| compound | symmetry | case | theory | remark | result | experimental value |
|---|---|---|---|---|---|---|
| nitratine (NaNO3) | R-3c | -2% biaxial strain in the (0001) plane | PBE | - | mean atomic volume 12.9 Å³/atom | unstrained NaNO3 (R-3c): volume = 12.48 Å³/atom (293 K, diffraction) |
| orthorhombic Au3CuSn4 | Pmma, No. 51 | - | SevenNet-0 (machine-learned potential) | without LO-TO splitting | top zone-centre optical mode 148 1/cm | - |